Simulation summary

Ga2In3P3As2 (Imm2), +1.5% equibiaxial strain in (010), other strain components zero by SevenNet-0 (machine-learned potential) => elastic strain energy 4.385 meV/atom, mean in-plane stress (negative in compression) 1.794 GPa
CaCl2-type CaBr2, uniaxial strain ∥ [010]: -0.5% by PBEsol (remark: doubtful) => reciprocal of the direction-averaged inverse hole effective mass 0.860 m0
Ta2O5 (I4/mmm), pressurized to 6 GPa by HSE06@PBE => calculated bandgap energy 3.56 eV; vs experiment: Ta2O5 (phase not stated) at ambient pressure: band gap = 4.2 eV (300 K)
beta-PbF2 by PET-OMAD-S (machine-learned potential) (remark: without LO-TO splitting) => highest phonon wavenumber at q = 0 (without LO–TO splitting) 239 cm⁻¹; vs experiment: highest zone-centre phonon = 257 cm⁻¹ (300 K, Raman scattering)